Simulation summary

formula, space group, case, method, calculated band gap [eV], experiment
AlBNP, "R3m, no. 160", -, PBE+D3, 0.8, -
rutile IrO2, -, at 4.5 GPa, PBEsol+SOC, 0.0, "IrO2 (rutile, P42/mnm) at ambient pressure: band gap = 0 eV (metallic, no gap)"
2H-SiC, "P63mc, no. 186", at 10 GPa, PBE0, 3.9, "SiC (2H, P63mc) at ambient pressure: band gap = 3.3 eV (indirect)"
cristobalite-like BPO4, -, -, r2SCAN+D4, 8.0, -
cubic CdTe, -, -, PBEsol, 0.6, band gap = 1.56 eV (bulk)
face-centered cubic Ti, -, +1.6% biaxial strain in the (111) plane, optB86b-vdW, 0.0, "unstrained Ti (hexagonal): band gap = 0 eV (a metal, no gap)"
antifluorite Li2Se, Fm-3m, -, GW (G0W0@PBE), 4.4, -
zinc blende ZnS, -, at 5 GPa, PBEsol, 2.3, "ZnS (zincblende, F-43m) at ambient pressure: band gap = 3.66 eV (300 K, direct)"
hexagonal NiSb, -, at 5 GPa, PBEsol, 0.0, -
Hf2TiC2N, P-3m1, -, r²SCAN, 0.0, -
AuAg2Cd, "P-3m1, no. 164", on the lattice of AuAg2In, PBEsol+D3(BJ), 0.0, -
Al2PSb, "P-4m2, no. 115", "+2% uniaxial strain along [100], other dimensions held", GW (G0W0@PBE), 1.1, -
LiBSiO4, "I-4, no. 82", -, HSE06@PBE, 8.5, -
antifluorite Rb2S, "Fm-3m, no. 225", "+1.6% biaxial strain in the (001) plane, other dimensions held", MS2, 2.3, -
B2NP, "Cm, no. 8", +1.5% uniaxial strain along [010], PBE+D3, 0.0, -
IrRhPt2, "P3m1, no. 156", on the lattice of IrRhAl2, WC, 0.0, -
BPS4, "I-4, no. 82", -, PBE0, 4.0, "BPS4 (alloy, Ibam): band gap = 3.3 eV (UV-vis-NIR spectroscopy)"
lonsdaleite Si, -, -, B3LYP, 1.7, "band gap = 1.2 eV (4-layer polytype, optical transmission)"
ScInAlN3, "P3m1, no. 156", +2% uniaxial strain along [0001], HSE03, 2.5, -
zinc-blende ZnSe, F-43m, -1% biaxial strain in the (111) plane, HSEsol, 2.4, unstrained ZnSe (F-43m): band gap = 2.58 eV (298 K)
Cd2ZnSe3, "I-4m2, no. 119", -, MS2, 1.1, "Cd2ZnSe3 (alloy, P63mc): band gap = 1.99 eV (295 K, photoluminescence)"
chalcopyrite Ga2PAs, -, -, PBEsol, 1.1, "Ga2PAs (alloy, F-43m): band gap = 2.0 eV (300 K)"
Rb3W, Fm-3m, -, PBEsol, 0.0, -
Cd2STe, "P-4m2, no. 115", -, PBE, 0.4, -
wurtzite AlN, P63mc, -, optB88-vdW, 4.4, "band gap = 6.2 eV (2H, 300 K)"
CaGaSnH, P3m1, -, HSE06@PBE, 0.8, -
ScInGaN3, "P3m1, no. 156", +1.5% biaxial strain in the (0001) plane, PBE, 1.5, -
zinc blende AlAs, -, -, PBE, 1.6, band gap = 2.16 eV
InAl2P2Sb, "P3m1, no. 156", on the lattice of InAl2P2As, PBEsol, 0.0, -
zinc blende InP, "F-43m, no. 216", +2.4% uniaxial strain along [110], HSE06@PBE, 1.2, unstrained InP (F-43m): band gap = 1.35 eV (300 K)
BAl2N3, "P-3m1, no. 164", -, GLLB-SC, 5.0, -
wurtzite BP, P63mc, -, GW (G0W0@PBE), 1.8, BP (F-43m): band gap = 2.0 eV (300 K)